Within PBEsol, neutral Va$_\text{N}$ in rhombohedral VTiCN (R3m, no. 160) (28-atom supercell, elemental reference states) is found to have a defect formation energy of 1.9 eV. A neutral Te vacancy (site 1 of 3) in NbSeTe (Cm) (27-atom cell, from the pure elements) was studied in PBE (remark: doubtful: it includes the strain energy of another functional's geometry), where its defect formation energy equals 1.6 eV. Experimentally, W2As3 (C2/m) has a = 13.322, b = 3.277, c = 9.593 Å (295 K, powder XRD, on the paper's own axes). Within PBEsol, monoclinic W$_2$As$_3$ (C2/m, no. 12) is found to have a cell length a of 13.31 Å, a b lattice parameter of 3.258 Å and a c-axis lattice parameter of 9.570 Å. Within r²SCAN+D3(BJ), monoclinic Hg$_4$TeSO$_8$ (P2, no. 3) is found to have a formation enthalpy of -0.9 eV per atom. Within PBE, hexagonal FeSe (P63/mmc) is found to have a D(E) averaged from about 0.4 eV below to about 0.4 eV above E$_F$ of 1.117 states/eV per atom, a spin polarization near E$_F$ of -43.69 % and a maximum spin magnetic moment on a single atom of 2.272 μ_B. The (111) face of cubic CdH$_2$ (Fm$\bar{3}$m, no. 225) (14.6 Å slab) was studied in PBE (remark: doubtful: the cells may differ in a second way, such as a distortion that only some of them made, so their differences needn't come from the stated change), where its workfunction equals 4.1 eV. The (100) surface of IrCoGeSi (P21) (13.9 Å film) was studied in revPBE, where its workfunction equals 4.4 eV. Cr$_\text{W}$ in tetragonal tungsten disilicide (on 1 of 9 sublattice sites) was studied in PBEsol, where its substitution energy equals 0.2 eV. The (11-20) surface of LaAgO2 (R-3m) (7.6 Å film) was studied in PBE+D3(BJ), where its ionization potential (IP) equals 4.2 eV. Neutral Al$_\text{In}$ in tetragonal ordered In$_{0.25}$Ga$_{0.25}$Al$_{0.5}$N (P$\bar{4}$2m, no. 111) (32-atom supercell, elemental reference states) was studied in r2SCAN, where its defect formation energy equals -3.3 eV. A (001)-oriented slab of TaC (tantalum carbide) (t ≈ 11 Å, outermost Ta atoms replaced with Ti) was studied in PBEsol, where its D(E) averaged from about 0.2 eV below to about 0.2 eV above E$_F$ equals 0.401 states/eV per atom. Within PBE, neutral v$_\text{Si}$ (site 1 of 4) in monoclinic ordered Sn$_{0.5}$Ge$_{0.5}$Si$_2$N$_4$ (Pm, no. 6) (28-atom host supercell) is found to have an average outward movement of the atoms coordinating the defect site of 0.018 Å and a maximum host-atom displacement of 0.318 Å. In the lab, GaP (F-43m) shows a volume of 20.24 Å³/atom (diffraction). Within PBE+D3, GaP (R-3m) is found to have a mean atomic volume of 21 Å3/atom. Within PET-OMat-S (machine-learned potential), the (100) surface of BaSrSi4 (I-4m2) (4.5 Å film) is found to have a surface energy per unit area of 0.7 J m⁻². Within PBE, the (100) face of orthorhombic ordered Mg$_{0.5}$Zn$_{0.5}$O (Pmn2$_1$, no. 31) (9.9 Å slab) is found to have an ionization potential (IP) of 5.8 eV. Within PBE, monoclinic ordered Na$_{1.5}$Li$_{0.5}$CO$_3$ (Cm, no. 8) (remark: doubtful) is found to have a direction-averaged hole mass m$_h$ (harmonic mean) of 3.018 m_e. rhombohedral NiClI (R3m, no. 160) was studied in PBE+D3(BJ), where its maximum spin magnetic moment on a single atom equals 1.354 μ_B, its Hill-averaged shear modulus G$_H$ equals 14.86 GPa, its VRH Young's modulus equals 37.74 GPa, its elastic stiffness constant C$_{11}$ equals 79.55 GPa, its elastic stiffness constant C$_{12}$ equals 23.55 GPa and its elastic stiffness constant C$_{13}$ equals 9.80 GPa. Within PBE, Lu$_\text{Ca}$ in cubic Ca$_3$NbO$_4$ (Pm$\bar{3}$m, no. 221) (on 1 of 12 sublattice sites) (remark: doubtful: it includes the strain energy of another functional's geometry) is found to have a substitution energy of -0.6 eV. Within HSE06@PBE, the (11-20) surface of CaHfO2F2 (R3m) (3.7 Å film) is found to have a calculated electronic band gap of 5.7 eV. Within PBE0@PBE, the (11$\bar{2}$0) face of trigonal InAl$_2$N$_3$ (P3m1, no. 156) (9.8 Å slab) is found to have an electron affinity χ of 3.5 eV. Within LDA, a freestanding sheet of monoclinic ordered As$_2$S$_{1.5}$Se$_{1.5}$ (Cm, no. 8) (2 layers thick) is found to have a calculated minimum direct energy gap of 0.819 eV. Within r2SCAN, Bi$_\text{Si}$ in rhombohedral CrSiTe$_3$ (chromium silicon telluride) (R$\bar{3}$, no. 148) (on 1 of 6 sublattice sites) (remark: doubtful: it includes the strain energy of another functional's geometry) is found to have a substitution energy of 0.7 eV. Within PBEsol, the (010) surface of InGa2P2As (Imm2) (8.0 Å film) is found to have an ionization potential (IP) of 5.0 eV. The (110) face of orthorhombic Fe$_2$PtPd (Pmmm, no. 47) (4.3 Å slab) was studied in LDA, where its workfunction equals 5.1 eV. The (0001) face of alpha-quartz germanium dioxide (11.6 Å slab) was studied in PBE, where its ionization potential (IP) equals 8.3 eV. Neutral v$_\text{Ge}$ (site 1 of 2) in monoclinic Ge$_2$SiN$_4$ (Cc, no. 9) (28-atom host supercell) was studied in PBE, where its total magnetization of the cell equals 4 μ_B. Within vdW-DF-cx, the (11$\bar{2}$0) face of trigonal Ga$_3$P$_2$As (P3m1, no. 156) (7.9 Å slab) is found to have a calculated electronic band gap of 1.2 eV. Neutral v$_\text{Sb}$ in rhombohedral InSbNi$_2$O$_6$ (R3, no. 146) (40-atom supercell, elemental reference states) was studied in PBE (remark: not the ground state), where its defect formation energy equals 6.1 eV. Ge2TeSe (Pm) was studied in r2SCAN, where its mean atomic volume equals 26 Å3/atom. Ta$_\text{Ti}$ in C54 titanium disilicide (Fddd, no. 70) (on 1 of 12 sublattice sites) was studied in PBE, where its substitution energy equals 0.2 eV. Within LDA, the (11$\bar{2}$0) face of trigonal B$_4$N$_2$PAs (P3m1, no. 156) (4.4 Å slab) (remark: doubtful: it includes the strain energy of another functional's geometry) is found to have a surface energy per unit area of 0.5 J m⁻². The (100) surface of Zn3STe2 (I-4m2) (6.3 Å film) was studied in HSE06, where its calculated electronic band gap equals 2.3 eV.